When ordered Sr0.5Ca0.5Cu (#225) is calculated with PET-MAD-S 1.6 (machine-learned potential), the V/N is 24.2 A^3/atom.
When LiTaPtHg (#216) is calculated with PBEsol, the V/N is 15.7 A^3/atom.
When CaGe (Cmcm) is calculated with HSE06, the V/N is 24.9 A^3/atom.
When Sr2CuGe (R3m) is calculated with r2SCAN, the V/N is 33.0 A^3/atom.
When InGa2AlAs4 (Pmm2) (+1.6% biaxial strain in the (100) plane) is calculated with HSE06, the V/N is 24.8 A^3/atom.
When MoVP (#189) is calculated with PBEsol, the V/N is 12.9 A^3/atom.
When barium iodide (#139) is calculated with HSE06+D3, the V/N is 46.9 A^3/atom. Experiment gives BaI2 (Pnma) a volume of 42.18 Å³/atom (diffraction).
We ran r2SCAN+SOC on Pd2CuSn (#139) ((010) plane strained biaxially by -1.5%) and found that its V/N is 15.3 A^3/atom.